Simulation summary

When Mg2AsBr (R3m) is calculated with DFT-LDA, the bulk modulus B0 is 30 GPa.

We ran PET-OMat-S (machine-learned potential) on GaYN2 (P-4m2) and found that its heat of formation is -0.85 eV/atom.

We ran DFT (PBE) on Pd5NiTe6 (P-3m1) (-2.25% uniaxial strain along [0001]) and found that its calculated VBM–CBM gap is 0.00 eV.

When W2HfGe3Si3 (I4mm) is calculated with PET-OMat-S (machine-learned potential), the polycrystalline shear modulus in the Voigt-Reuss-Hill approximation is 111.0 GPa, the VRH-averaged elastic modulus E is 270.8 GPa, the c11 is 253.2 GPa, the c12 is 135.9 GPa, the c13 is 83.66 GPa and the c33 is 338.3 GPa.

When Rh5B4 (P6_3/mmc) (+1% strain applied along the [11-20] axis) is calculated with DFT (PBEsol), the avg. transverse strain εT is -0.405 %.

We ran PBE0@PBE on CsPbI3 (I4/mcm) (remark: doubtful: the k-mesh, or the interpolation on it, may be too coarse) and found that its calculated VBM–CBM gap is 2.50 eV.

We ran PBE+D3(BJ) on B8N6PAs (Pmm2) and found that its lattice parameter a is 2.695 Å, its unit-cell parameter b is 13.20 Å, its c is 4.779 Å, its mass per unit volume is 2.700 g/cc, its average nearest-neighbour interatomic distance is 1.523 Å and its minimum first-shell coordination distance d_min of N is 1.359 Å.

When W4Se7Te (P3m1) (-3.6% biaxial strain in the (0001) plane, other dimensions held) is calculated with PET-MAD-S 1.6+D3(BJ) (machine-learned potential), the E(ε) − E(0) is 39.99 meV atom⁻¹ and the half-trace of the in-plane stress tensor (compression negative) is -8.882 GPa.

We ran PET-OMat-S (machine-learned potential) on PbSiGe2 (P-4m2) and found that its mean atomic volume is 27.2 Å3/atom.

When HfZrGeTiO8 (I-4) is calculated with DFT (PBE), the heat of formation is -2.90 eV/atom.

When ordered InSe0.75S0.25 (P3m1) (under biaxial strain of -1% in the (0001) plane) is calculated with PBE+D3(BJ), the lattice parameter a is 3.955 Å, the c is 16.73 Å, the mass per unit volume is 5.337 g/cc, the average nearest-neighbour interatomic distance is 2.621 Å, the minimum first-shell coordination distance d_min of Se is 2.641 Å and the longest Se–X distance (X = first-shell neighbor) is 2.645 Å.

When MgGe2Br6 (P-3m1) is calculated with vdW-DF, the mean atomic volume is 30.9 Å3/atom.

We ran WC on In3Sc4N7 (R-3m) (29% unlike-species pairs, R-3m ordering) and found that its calculated VBM–CBM gap is 0.98 eV.

When Ce2ZrS6 (P-3m1) is calculated with SevenNet-0 (machine-learned potential), the lowest optical phonon frequency at Γ (imaginary shown as negative) is 57.33 cm^-1.

When PtLi2F6 (P4_2/mnm) (under biaxial strain of +1% in the (001) plane) is calculated with DFT (PBEsol), the lowest optical phonon frequency at Γ (imaginary shown as negative) is 53.72 cm^-1, the one-third of the trace of the high-frequency dielectric tensor is 2.681, the directionally averaged long-wavelength refractive index is 1.637 and the refractive index difference ne − no is 0.064. In experiments on unstrained PtLi2F6 (P42/mnm), the refractive index is 1.566 (single crystal, least principal value).

We ran DFT (PBE) on ZrO2 (P4_2/nmc) (at 7.5 GPa) (remark: without LO-TO splitting) and found that its highest phonon wavenumber at q = 0 (without LO–TO splitting) is 652 cm^-1. In the lab, ZrO2 (tetragonal, P42/nmc) at ambient pressure shows a highest zone-centre phonon of 648 cm⁻¹ (powder, Raman spectroscopy).